Computed values

Calculations on Zn4Cd3MgO8 (P3m1, No. 156) with PBE yield a length of lattice vector a of 3.397 Å, a c lattice constant of 22.43 Å, a density of 5.562 g/cm^3, an average nearest-neighbor distance ⟨dNN⟩ of 2.030 Å, a d_min(Cd–first shell) of 2.180 Å and a largest Cd–ligand distance in the first coordination shell of 2.240 Å.
Calculations on Cd3SeTe2 (Imm2, No. 44) with PBEsol yield a length of lattice vector a of 4.503 Å, a unit cell dimension b of 13.50 Å, a c lattice constant of 6.341 Å, a density of 5.786 g/cm^3, an average nearest-neighbor distance ⟨dNN⟩ of 2.698 Å and a d_min(Se–first shell) of 2.641 Å.
Calculations on Ni4SiGe3 (Pm, No. 6) (external pressure of 6 GPa) with PBEsol yield a length of lattice vector a of 5.198 Å, a unit cell dimension b of 3.411 Å, a c lattice constant of 5.585 Å, a density of 8.062 g/cm^3, an average nearest-neighbor distance ⟨dNN⟩ of 2.292 Å and a d_min(Ni–first shell) of 2.246 Å.
With PBE, we obtain for D0a Ni3Nb (-3% (001) biaxial strain) a length of lattice vector a of 4.126 Å, a unit cell dimension b of 4.959 Å, a c lattice constant of 4.686 Å, a density of 9.319 g/cm^3, an average nearest-neighbor distance ⟨dNN⟩ of 2.473 Å and a d_min(Nb–first shell) of 2.486 Å. Experimentally, Ni3Nb (Pmmn) has a = 4.26, b = 5.116, c = 4.565 Å (diffraction, on the paper's own axes).